Computed values

Calculations on ThAsSe (P4/nmm, no. 129) with r2SCAN yield a volume of 24.4 Å³ per atom.
Calculations on Sr2GaOsO6 (C2) with r²SCAN+rVV10 yield a volume of 11.9 Å³ per atom.
With r²SCAN+U, we obtain for LiCoNbO4 (P4122) a density of 4.69 g/cm³ and an energy above competing phases of 39 meV/atom.
With r²SCAN+rVV10, we obtain for ReAg₂I₂Cl₄ (P2₁/c, no. 14) a magnetic moment of 0.00 μB per atom.
With r²SCAN+rVV10, we obtain for K2PtI6 (R-3) a density of 5.09 g/cm³, an energy above competing phases of 5 meV/atom and a cohesive energy of 2.72 eV/atom. In experiments on K2PtI6 (cubic, Fm-3m), the density is 4.96 g/cm³.
Calculations on Ba5P2Br4 (C2/m) with r2SCAN yield a volume of 41.1 Å³ per atom.
Calculations on Fe₁₀Ti₃Si₇ (I4/mmm, no. 139) with r2SCAN yield a formation energy of -0.42 eV per atom.
With r2SCAN, we obtain for Al₃IrNi₂Hf₃ (P-62m, no. 189) a density of 10.68 g/cm³, a cohesive energy of 5.93 eV/atom and a states at Fermi level of 0.49 per eV per atom.
Calculations on Os₃ScB₄ (Pmmn, no. 59) with r2SCAN yield a volume of 10.7 Å³ per atom. As measured, Os3ScB4 (Cmcm) has a volume of 10.68 Å³/atom (diffraction).
With HSE06, we obtain for IrPSe (P2₁3, no. 198) a calculated least direct gap of 2.69 eV.
With r2SCAN, we obtain for Ca₂GeSiN₄ (Pbca, no. 61) a formation energy of -1.12 eV per atom.
Calculations on PdCoAs (P4/nmm, no. 129) with r2SCAN yield a magnetic moment of 0.00 μB per atom.
With r2SCAN, we obtain for CdSrSbF (P4/nmm, no. 129) a formation energy of -1.97 eV per atom.
With r2SCAN, we obtain for CrMnLi₄N₄ (Pmmn, no. 59) a largest atomic moment of 3.49 μB, a magnetisation of 0.00 T and a lead of parallel spins over the best other order of -109 meV per magnetic atom.
With PBE, we obtain for HfWSiO7 (P63mc) a formation energy of -2.73 eV per atom.
With HSEsol, we obtain for BiCs₃O₃ (P2₁3, no. 198) a volume of 27.3 Å³ per atom.
With r²SCAN+U, we obtain for MnCoF₄ (P2/m, no. 10) (remark: the magnetic order is undecided) a largest atomic moment of 4.24 μB, a magnetisation of 0.32 T and a lead of parallel spins over the best other order of -11 meV per magnetic atom.
With r2SCAN, we obtain for Pd₃GdH (P4mm, no. 99) (remark: the magnetic order is undecided) a largest atomic moment of 7.02 μB, a magnetisation of 0.00 T, a size of the spin polarisation at Fermi level of 0.0 % and a lead of parallel spins over the best other order of -5 meV per magnetic atom.
With r2SCAN, we obtain for Sn₂Sc₆As (P-62m, no. 189) a density of 4.80 g/cm³, an energy above competing phases of 29 meV/atom, a cohesive energy of 4.52 eV/atom and a states at Fermi level of 0.87 per eV per atom.
Calculations on orthorhombic MgSiN₂ (Pna2₁, no. 33) with r2SCAN yield a bulk modulus of 186 GPa. As measured, MgSiN2 (Pna21) has a bulk modulus of 184 GPa (powder).
Calculations on rock salt NaH with r2SCAN yield a formation energy of -0.29 eV per atom. In the lab, it shows a formation enthalpy of -56 kJ/mol (298 K, calorimetry).
Calculations on Gd₆S₁₁ (P2, no. 3) with PBE yield a magnetic moment of 0.00 μB per atom.
With PBE, we obtain for Sn₄TlRb₃ (Ama2, no. 40) a calculated band gap of 0.93 eV.
Calculations on Li₄NaF₅ (I4/mmm, no. 139) with DD-r²SCANH yield a calculated band gap of 14.62 eV.